Computed values

clinopyroxene magnesium metagermanate, +4.5% uniaxial strain along [001]
functional: SevenNet-l3i5+D3(BJ) (machine-learned potential)
atomic volume: 11.3 Å3/atom
observed: unstrained MgGeO3 (C2/c): volume 10.88 Å³/atom (293 K, diffraction)